DFT results

compound; space group; case; method; MLIP-BTE fraction of phonon thermal conductivity arising from intermode tunneling at 300 K [%]; fractional four-phonon scattering rate Γ4/Γ_tot of heat-carrying phonons at 300 K from the Boltzmann transport equation (BTE) using an ML interatomic potential [%]; MLIP-BTE mean free path Λ50 at 50% thermal conductivity accumulation at 300 K [nm]; κ_lat (a axis, 300 K, MLIP-BTE) [W/m-K]; lattice contribution to the thermal conductivity along b at 300 K (Boltzmann transport, ML interatomic potential) [W/m-K]; lattice thermal conductivity along [001] at 300 K obtained by solving the BTE with MLIP force constants [W/m-K]; observed
MgCd2Sb6; I4_122, #98; temperature: 300; Boltzmann equation in PET-MAD, on a structure that the potential relaxed and DFT didn't; 10.75; 14.2; 40.9; 1.11; 1.11; 1.67; -
K2MgV2O7; P-42_1m, #113; temperature: 300; Boltzmann equation in PET-MAD, on a structure that the potential relaxed and DFT didn't; 44.54; 20.4; 1.9; 1.26; 1.26; 0.59; -
LaFe3IrSb12; R-3, #148; temperature: 300; Boltzmann equation in PET-MAD, on a structure that the potential relaxed and DFT didn't; 11.00; 11.0; 12.1; 1.56; 1.56; 1.91; -
LiAlO2; P-4m2, #115; temperature: 300, grain: 20; Boltzmann equation in PET-MAD, on a structure that the potential relaxed and DFT didn't; 0.20; 4.3; 59.0; 108.53; 108.53; 36.17; LiAlO2 (P41212): thermal conductivity = 13.5 W/(m K) (300 K, experimental value quoted from Ortiz et al.)
ordered K0.75Li0.25Si; Pnma, #62; temperature: 300; Boltzmann equation in PET-MAD, on a structure that the potential relaxed and DFT didn't; 34.00; 11.0; 6.3; 0.63; 0.69; 0.48; -
CuBe2AlO4; P-3m1; temperature: 300; Boltzmann equation in PET-MAD, on a structure that the potential relaxed and DFT didn't; 0.00; 5.0; 57.1; 99.67; 99.67; 46.48; -
CuAlO2; P6_3/mmc, #194; temperature: 300, grain: 20; Boltzmann equation in PET-MAD, on a structure that the potential relaxed and DFT didn't; 0.54; 5.9; 97.2; 54.64; 54.64; 74.66; CuAlO2 (delafossite, R-3m): thermal conductivity = 3.5 W/(m K) (298 K, bulk material), thermal conductivity = 3.5 W/(m K) (298 K)
Tl2Cu2Mo9Se11; C2/c; temperature: 300; Boltzmann equation in PET-MAD, on a structure that the potential relaxed and DFT didn't; 22.74; 11.7; 36.9; 0.79; 0.69; 0.97; -
GaIrTeO6; P4_2nm, #102; temperature: 300; Boltzmann equation in PET-MAD, on a structure that the potential relaxed and DFT didn't; 2.23; 5.4; 53.6; 15.36; 15.36; 17.93; -
CuPdO2; Pmna, #53; temperature: 300; Boltzmann equation in PET-OMat, on a structure that the potential relaxed and DFT didn't; 0.43; 10.0; 114.0; 38.97; 29.87; 35.70; -
Lu5Y5Ni4Pt4Cu2Pb2Sb8; I-4; temperature: 300; Boltzmann equation in PET-MAD, on a structure that the potential relaxed and DFT didn't; 16.00; 3.0; 67.9; 1.71; 1.71; 1.88; -
KBeP; P4/nmm, #129; temperature: 300; Boltzmann equation in PET-MAD, on a structure that the potential relaxed and DFT didn't; 1.00; 7.0; 30.0; 12.16; 12.16; 4.06; -
AgBe3AlTe5; C222_1, #20; temperature: 300; Boltzmann equation in PET-MAD, on a structure that the potential relaxed and DFT didn't; 3.86; 16.8; 27.7; 3.93; 3.02; 3.98; -
CaNpO4; Cmmm, #65; temperature: 300; Boltzmann equation in PET-OMat, on a structure that the potential relaxed and DFT didn't; 2.00; 6.0; 23.5; 4.27; 6.52; 15.31; -
ZnIn2GeN4; I-42m; temperature: 300, grain: 20; Boltzmann equation in PET-MAD, on a structure that the potential relaxed and DFT didn't; 0.00; 4.0; 225.7; 42.48; 42.48; 43.76; -
LiIrMo3O8; P6_3mc, #186; temperature: 300; Boltzmann equation in PET-MAD, on a structure that the potential relaxed and DFT didn't; 1.40; 2.5; 99.9; 20.24; 20.24; 14.38; -